| Crystal | Symmetry | System | lab value | Method | Volume [A^3/atom] |
|---|---|---|---|---|---|
| GeSc2Te4 | R-3m | - | - | DFT (PBE) | 32.4 |
| Ti3HfSi3Ge | Pm | - | - | PET-OMAD-S (machine-learned potential) | 15.4 |
| Cu4LaCaGe4 | C2/m | - | - | DFT (PBE) | 18.1 |
| Li2SrNb2S7 | I4/mmm | - | - | MACE-MPA-0 (machine-learned potential) | 20.4 |
| In (indium metal) | Fm-3m | - | In (I4/mmm): volume 26.02 Å³/atom (diffraction) | DFT (r2SCAN) | 26.1 |
| InBiO2Te | I4mm | - | - | SevenNet-0 (machine-learned potential) | 19.6 |
| BaSrZr2S6 | P-6m2 | at 0.5 GPa | - | revPBE | 25.8 |
| HgF2 | Fm-3m | at 10 GPa | HgF2 (Fm-3m) at ambient pressure: volume 14.17 Å³/atom (diffraction) | PBE+D3(BJ) | 13.5 |
| Al2Pt4IrMn | R-3m | - | - | DFT (PBEsol) | 14.5 |
| Al6TaTi | P4/mmm | (001) biaxial strain, ε = -0.5% | - | PET-MAD-S 1.6 (machine-learned potential) | 15.5 |
| CdCu2GeO4 | P-3m1 | - | - | DFT (PBE) | 13.8 |
| LiFeAs (lithium iron arsenide) | P4/nmm | NSP calculation | LiFeAs (P4/nmm): volume 14.94 Å³/atom (100 K, diffraction) | DFT (PBE) | 14.6 |
| AlMg | P2/m | +0.5% strain applied along the [001] axis | - | DFT (PBEsol) | 19.3 |
| AlGa3Sb4 | P1 | Cm ordering, 42% unlike pairs | - | DFT (PBEsol) | 28.7 |
| Ta2O5 (tantalum(V) oxide) | Cmmm | - | Ta2O5 (Pmmm): volume 12.73 Å³/atom (diffraction) | DFT (LDA) | 13.4 |
| Pt2Mo-type Ni2Mo | Immm | (001) biaxial strain, ε = +2% | - | PET-MAD-S 1.6 (machine-learned potential) | 12.4 |
| HgSr2B2O6 | R-3m | (0001) biaxial strain, ε = -1% | - | DFT (PBE) | 13.4 |
| SnCuPd2 | P3m1 | at 8 GPa | - | DFT (PBEsol) | 15.2 |
| Al2Ga3InSb6 | Cm | -2.4% strain applied along the [010] axis | - | DFT (PBEsol) | 29.4 |
| Ni2HfSi2 | I4/mmm | (001) biaxial strain, ε = -2.4% | - | PET-OMAD-S (machine-learned potential) | 13.0 |
| TiZrHfN3 | P3m1 | - | - | DFT (PBEsol) | 10.8 |
| ZnLi | I41/amd | - | ZnLi (Fd-3m): volume 15.14 Å³/atom (diffraction) | DFT (PBEsol) | 14.0 |
| Bi2TaSbO8 | Pmmm | - | - | MACE-MPA-0 (machine-learned potential) | 14.7 |
| Ga2In2NAs3 | Pm | (100) biaxial strain, ε = +1% | - | PET-MAD-S 1.6 (machine-learned potential) | 22.3 |
| HfZrO4 (hafnium zirconate) | P-4m2 | - | - | LAK | 11.5 |
| TaAuLiCl6 | R3 | - | - | rev-vdW-DF2 | 23.0 |
| B2 nickel monoaluminide | - | - | volume 11.96 Å³/atom (diffraction) | DFT (LDA) | 11.4 |
| Sn2Ca3Te7 | I4/mmm | at 2 GPa | - | DFT (PBEsol) | 31.6 |
| W2NbTaS8 | Pmm2 | (010) biaxial strain, ε = +1.5% | - | PBE+D3(BJ) | 18.6 |
| VSr2ScO6 | P4/mmm | at 4 GPa | - | DFT (PBEsol) | 11.9 |
| AlGaNP | Cm | (001) biaxial strain, ε = -0.8% | - | DFT (PBEsol) | 14.9 |
| CaRbBr2I | Pmma | +1.2% strain applied along the [001] axis | - | DFT (PBE) | 41.2 |